Fe7Al8 (space group C2221)
functional: r2SCAN meta-GGA
maximum on-site magnetic moment: 2.71 Bohr magnetons
saturation magnetization: 0.93 T
spin polarization ratio at the Fermi energy (absolute value): 46 %
energy by which FM order is favored over the best competing order: 49 meV per magnetic atom

NiCoSeS3 (space group No. 4)
functional: r2SCAN meta-GGA
formation energy per atom: -0.39 eV atom⁻¹

SmGdCrNiSi4 (space group No. 59), (013) face
functional: r2SCAN meta-GGA
surface formation energy: 1.55 J/m²

SrTiO2 (space group No. 63)
functional: r²SCAN+U
net magnetic moment μ: 0.00 μB per atom

FeGeTe3 (space group No. 36)
functional: r²SCAN+rVV10
maximum on-site magnetic moment: 2.34 Bohr magnetons
saturation magnetization: 0.00 T
spin polarization ratio at the Fermi energy (absolute value): 0.00 %
energy by which FM order is favored over the best competing order: -32 meV per magnetic atom

MgCdZnO3 (space group No. 6)
functional: r2SCAN meta-GGA
formation energy per atom: -1.83 eV atom⁻¹

BaNi2TiO6 (space group No. 2)
functional: r²SCAN+U
remark: the magnetic order is undecided
net magnetic moment μ: 0.20 μB per atom

Fe4Ir3Ga (space group No. 187)
functional: r2SCAN meta-GGA
bulk modulus K: 202 GPa

MnZr3N5 (space group P21/c)
functional: r2SCAN meta-GGA
cell volume per atom: 12.9 Å^3/atom

cobalt oxyfluoride (space group No. 31)
functional: r2SCAN meta-GGA
formation energy per atom: -1.67 eV atom⁻¹

RuCu (space group No. 10)
functional: r2SCAN meta-GGA
cell volume per atom: 12.6 Å^3/atom

TaVMn4 (space group F-43m)
functional: r2SCAN meta-GGA
volumetric mass density: 9.24 g cm⁻³
atomisation energy per atom: 4.23 eV atom⁻¹
DOS(EF): 0.66 per eV per atom

4H-aluminum nitride
functional: G₀W₀@r²SCAN
computed lowest direct G₀W₀ quasiparticle gap including SOC: 6.32 eV
computed energy of the minimum direct gap above Eg in G₀W₀ with SO coupling: 0.21 eV

CaPd5 (space group No. 191)
functional: r2SCAN meta-GGA
cell volume per atom: 17.9 Å^3/atom
lab value: volume 16.15 Å³/atom (diffraction)

YSn2S3Cl (space group No. 8)
functional: r²SCAN+rVV10
cell volume per atom: 26.7 Å^3/atom

La2SnSb (space group No. 63)
functional: the RPA on the bulk modulus (on r²SCAN's orbitals)
B_RPA: 62 GPa